DFT results

crystal, space group, system, theory, remark, calculated Eg [eV], measured
Br3ClI4Se4, "P1, triclinic", -, HSE06+D3(BJ), -, 1.6, -
PRuSe, "P2_1/c, monoclinic", under biaxial strain of +2.25% in the (001) plane, LDA, -, 0.4, -
TlNbO4, P2/c, -, GW (G0W0 from HSE06), -, 4.0, -
indium(I) bromide, "Cmcm, orthorhombic", fixed InI cell, r2SCAN, -, 2.0, "unstrained InBr (Cmcm): band gap = 2.13 eV (single crystal, 2 K, wavelength-modulated absorption)"
BiCsF6Zn, "P312, trigonal", -, PBEsol, -, 4.5, -
MoPtS6Sn, "Cm, monoclinic", -, HISS, doubtful, 0.5, -
Mg2Pd3Sb, C2/m, -, HSE06, -, 0.0, -
LaZnInGa2, Imm2, -, PBEsol+D3, -, 0.0, -
B20 RhSn, -, -, HSE06, -, 0.0, -
In6N3PAs2, P31m, at 2 GPa, r2SCAN+D3(BJ)-ATM, -, 0.0, -
Pb2CdSeS2, C2/c, -, HSE06, -, 1.1, -
PbHg3TeSe3, Cm, on the lattice of CdHg3TeSe3, evGW0@r2SCAN, -, 1.5, -
As3B4InN2, "R3m, rhombohedral", -, HISS, -, 0.0, -
GeSi7, Cm, -, LDA, -, 0.5, -
ordered Si0.5Ge0.5O2, "P1, triclinic", under biaxial strain of +1% in the (100) plane, HSE06, -, 6.4, -
GaIn2N3, "P-3m1, trigonal", fixed Sc2GaN3 cell, PBEsol0, -, 2.3, -
HgMnSeTe, "P3m1, trigonal", -, HSE06, not the ground state; doubtful, 0.3, -
ordered Zr0.5Ti0.5N, "Pmmn, orthorhombic", -, v2-sregTM, -, 0.0, -
Al5N6Sc, "P31m, trigonal", fixed GaAl5N6 cell, B3LYP, -, 5.9, -
GaIn4P3Sb2, "R3m, rhombohedral", -, HSE06, -, 0.0, -
magnesium metagermanate, "C2/m, monoclinic", fixed MgSiO3 cell, PBEsol, -, 3.2, "unstrained MgGeO3 (Pbca): optical gap = 5.68 eV (polycrystal, 295 K, diffuse reflectance)"
In4C2SSe, I-4, -, HSE06, -, 1.3, -
AlBP2, "P3m1, trigonal", -, PBEsol, -, 0.3, -
Al2BP3, "Immm, orthorhombic", -, HSE06, -, 0.0, -
Hf3S, R-3c, -, r2SCAN, -, 0.0, -
magnesium tin nitride, "Pna2_1, orthorhombic", -, DD-r2SCANH, -, 2.8, "MgSnN2 (alloy, Fm-3m): band gap = 2.3 eV"
CaIr3Ti2, "P4/mmm, tetragonal", -, HSE06, -, 0.0, -
Hf2MgN, "C2/m, monoclinic", -, HSE06, -, 0.0, -
sodium metazirconate, "Cmmm, orthorhombic", -, HSE06, -, 4.9, -
CoNi3, "R-3m, rhombohedral", under biaxial strain of +0.8% in the (0001) plane, HSE06, -, 0.0, -
NiSi2, Fm-3m, -1% biaxial strain in the (001) plane, HSE06, -, 0.0, -
ordered Ta0.25Nb0.75, "P4/nmm, tetragonal", fixed TaW3 cell, HSE06, -, 0.0, -